We ran PBEsol on Al₃PdAg₂Zr₃ in P6̄2m and found that its B0 is 132 GPa.
We ran PET-OMat-S (machine-learned potential) on GaLaSe₂ in R3̄m and found that its B0 is 33 GPa.
We ran HSE06 on ZnZrMg in P4/nmm and found that its B0 is 65 GPa.
When Ni₅Nb in Cmmm is calculated with r2SCAN, the B0 is 226 GPa.
We ran PET-MAD-S 1.6 (machine-learned potential) on VWMoSi6 in Fmm2 and found that its B0 is 192 GPa.
We ran PET-MAD-S 1.6 (machine-learned potential) on ordered Mg₀.₈Zn₀.₂S in R3m and found that its B0 is 61 GPa.
When In₄GeP₂S in I4̄2m is calculated with PBEsol, the B0 is 58 GPa.
We ran rVV10 on CuBrCl in P2₁/m and found that its B0 is 21 GPa.
We ran HSE06 on PdRh₃Y₄ in P4/mmm and found that its B0 is 110 GPa.
When GaYF₆ in R3̄ is calculated with PET-MAD-S 1.6 (machine-learned potential), the B0 is 15 GPa.
When BiAgTe₂ in R3̄m is calculated with PBEsol, the B0 is 59 GPa.
We ran EAM (force field) on CuAu7Ag2 in C2 and found that its B0 is 153 GPa.
When In2BNP2 in Cm is calculated with MACE-MPA-0 (machine-learned potential), the B0 is 70 GPa.
We ran PET-OMat-S (machine-learned potential) on AgPt₃Pd in C2/c and found that its B0 is 190 GPa.
We ran MACE-MPA-0 (machine-learned potential) on TaScLu₅O₁₂ in P1 and found that its B0 is 155 GPa.
When MgZr₃ in Pmmm is calculated with HSE06, the B0 is 71 GPa.
We ran PBEsol on Al₃Ga₄P₃Sb₄ in R3m and found that its B0 is 62 GPa.
We ran HSE06 on CrSi₂ in P4/mmm (remark: not the ground state) and found that its B0 is 154 GPa. As measured, CrSi2 (P6222) has a bulk modulus of 172 GPa (single crystal).
When Al₃PdTaTi in Amm2 is calculated with MACE-MPA-0 (machine-learned potential), the B0 is 158 GPa.
We ran PBEsol on CdCaO₂ in R3̄m and found that its B0 is 129 GPa.
When Rb₃Cs₃H₃BrCl₂ in Cm is calculated with PET-MAD-S 1.6 (machine-learned potential), the B0 is 11 GPa.
We ran PET-OMat-S (machine-learned potential) on InAl3P2Sb2 in P-4m2 and found that its B0 is 58 GPa.
When RbSbCl₃F in P1 is calculated with HSE06, the B0 is 8 GPa.
When ScSrBa₂ in P4mm is calculated with PET-MAD-S 1.6 (machine-learned potential), the B0 is 13 GPa.
We ran GFN1-xTB (tight binding) on ordered Bi₂Te₂Se₀.₅S₀.₅ in P2/m (remark: doubtful: it relaxed to a cell whose proportions differ from the given one's by over 8%) and found that its B0 is 60 GPa.
We ran PET-OMAD-S (machine-learned potential) on ordered Sr₀.₅Ca₀.₅RuGe in P4mm and found that its B0 is 53 GPa.
When Ag₂SrSiSTe₃ in Cm is calculated with MACE-MPA-0 (machine-learned potential), the B0 is 32 GPa.
When ordered ScSe₀.₅S₀.₅ in R3m is calculated with PBEsol, the B0 is 98 GPa.
When AlGa₂PAs₂ in Imm2 is calculated with PBEsol, the B0 is 75 GPa.
When Pt₃YGe in P4mm is calculated with HSE06, the B0 is 136 GPa.
When Sr2HfS4 in I4/mmm is calculated with MACE-MPA-0 (machine-learned potential), the B0 is 65 GPa.
When In₂CaSe₄ in I422 is calculated with PET-OMAD-S (machine-learned potential), the B0 is 34 GPa.